compound	space group	system	expt.	method	remark	result
cubic ordered Si$_{0.5}$Sn$_{0.5}$	Fm$\bar{3}$m	-	-	DFT (PBEsol)	-	density 5.627 g/cm³; mean distance to the nearest neighbour 2.788 Å; lattice constant a 5.575 Å; shortest distance from Sn to another atom 2.788 Å
AuAg9InSn	Pm	-	-	MACE-MPA-0 (machine-learned potential)	without LO-TO splitting	top optical phonon 133 cm⁻¹
SrAl2Si2	P-3m1	+3% biaxial strain in the (0001) plane	-	PET-MAD-S 1.6 (machine-learned potential)	-	energy relative to the unstrained cell 15.72 meV/atom; mean in-plane stress, positive in tension 3.479 GPa
rock-salt lead telluride	-	(001) biaxial strain, ε = -2%	unstrained PbTe (Fm-3m): band gap = 0.31 eV (direct)	GW (G₀W₀@PBEsol)	-	calculated band gap 0.94 eV
GeSiO4	C2	-1.5% uniaxial strain along [001], other dimensions held	-	rSCAN	-	calculated band gap 4.81 eV
Al6AsSb5	Cm	-	-	DFT (PBEsol)	-	mean distance from the Al site to its 4 nearest neighbours 2.637 Å
HoFe6Co6C6	R-3m	-	-	DFT (PBE)	-	volume 9.4 Å³ per atom
cubic ordered Al$_{0.75}$Ga$_{0.25}$Sb	P$\bar{4}$3m	at 6 gigapascals	-	PET-OMat-S (machine-learned potential)	-	volume 27.3 Å³ per atom
tetragonal ordered Sn$_{0.5}$Ge$_{0.5}$O	P4/nmm	(001) biaxial strain, ε = +1.5%	-	HSE06@PBE	-	calculated smallest direct gap 2.607 eV
trigonal Sc$_{2}$AlN$_{3}$	P$\bar{3}$m1	ordered, space group P$\bar{3}$m1, 17% unlike pairs	-	r2SCAN meta-GGA	-	volume 10.3 Å³ per atom
wurtzite indium nitride	P6$_{3}$mc	(0001) biaxial strain, ε = +0.5%	unstrained InN (P63mc): volume = 15.39 Å³/atom (diffraction)	SevenNet-l3i5 (machine-learned potential)	-	volume 16.2 Å³ per atom
trigonal ordered ZnSe$_{0.5}$Te$_{0.5}$	P3m1	biaxially strained by +1.5% in the (11$\bar{2}$0) plane, cell otherwise fixed	-	PET-OMat-S (machine-learned potential)	without LO-TO splitting	top optical phonon 184 cm⁻¹
triclinic La$_{4}$MnFe$_{3}$O$_{12}$	P$\bar{1}$	-	-	PBE+U	-	volume 12.5 Å³ per atom
rhombohedral HfV$_{3}$N$_{4}$	R$\bar{3}$m	-	-	PET-MAD-S 1.6 (machine-learned potential)	-	lowest optical phonon at the zone centre (negative if imaginary) -247.4 cm⁻¹
TaS2	-	sheet, +1% biaxial strain in its plane	-	DFT (PBEsol)	-	density of states within about 0.2 eV of the Fermi level 0.749 states/eV per atom; energy relative to the unstrained cell 3.017 meV/atom; mean in-plane stress, positive in tension 1.577 N/m
trigonal ordered Cd$_{0.5}$Zn$_{0.5}$S	P3m1	-	-	r²SCAN+D4	-	volume 22.2 Å³ per atom
rhombohedral HfTi$_{3}$VN$_{5}$	R3m	-	-	SevenNet-l3i5 (machine-learned potential)	-	bulk modulus 276 GPa
hexagonal KCaCO$_{3}$F	P$\bar{6}$m2	(0001) biaxial strain, ε = -1.2%	unstrained KCaCO3F (P-6m2): volume = 14.32 Å³/atom (293 K, diffraction)	WC	-	volume 13.9 Å³ per atom
rutile chromium dioxide	P4$_{2}$/mnm	-	-	DFT (PBE)	-	density of states within about 0.2 eV of the Fermi level 0.237 states/eV per atom; spin polarisation near the Fermi level 100 %; largest spin moment on one atom 1.887 μB
orthorhombic ordered In$_{0.5}$Ga$_{0.5}$As$_{0.5}$Sb$_{0.5}$	Pmm2	-	-	DFT (PBE)	-	lattice constant a 4.361 Å; lattice constant b 4.393 Å; lattice constant c 6.232 Å; density 5.302 g/cm³; mean distance to the nearest neighbour 2.627 Å
tetragonal ordered Ba$_{0.5}$Sr$_{0.5}$HfO$_{3}$	I$\bar{4}$2m	(110) biaxial strain, ε = -1%	-	DFT (PBE)	-	calculated band gap 3.98 eV
monoclinic ordered NiPdGe$_{0.5}$Si$_{1.5}$	Pm	-	-	DFT-LDA	-	density of states within about 0.2 eV of the Fermi level 0.298 states/eV per atom
hexagonal lithium niobite	P6$_{3}$/mmc	(11$\bar{2}$0) biaxial strain, ε = -1%	-	DFT (PBEsol)	-	strain normal to the (11-20) plane 0.379 %
cubic tungsten trisulfide	Pm$\bar{3}$m	-	-	DFT (PBEsol)	-	density of states within about 0.2 eV of the Fermi level 0.645 states/eV per atom; mean Fermi velocity 5.280 10⁵ m/s; shear modulus (Hill average) 41.35 GPa; Young's modulus (Hill average) 109.5 GPa; elastic constant C11 239.6 GPa; elastic constant C12 35.59 GPa
cubic magnesium stannide	-	-	bulk modulus = 41 GPa	r2SCAN meta-GGA	-	bulk modulus 46 GPa
tetragonal Ti$_{4}$CrAs	P4/mcc	-	-	DFT (PBE)	-	volume 16.3 Å³ per atom
trigonal Bi$_{2}$InN$_{3}$	P$\bar{3}$m1	-	-	r2SCAN meta-GGA	-	lowest optical phonon at the zone centre (negative if imaginary) -152.2 cm⁻¹
hexagonal copper(I) bromide	P6$_{3}$/mmc	-	CuBr (F-43m): formation enthalpy = -104 kJ/mol, or -0.539 eV/atom (298 K)	PBE+D3(BJ)	-	energy of formation -0.29 eV per atom
tetragonal Co$_{3}$Ag	I4/mmm	FM state	-	DFT (PBE)	-	energy of formation 0.35 eV per atom
rhombohedral chromium(III) telluride	R$\bar{3}$	-	-	PET-OMat-S (machine-learned potential)	-	energy of formation -0.21 eV per atom
LaV2PbO6	Cmmm	-	-	PBE+U	-	volume 12.4 Å³ per atom
orthorhombic SnWO$_{5}$	Pmma	(001) biaxial strain, ε = -0.8%	-	DFT (PBE)	-	density of states within about 0.4 eV of the Fermi level 0.148 states/eV per atom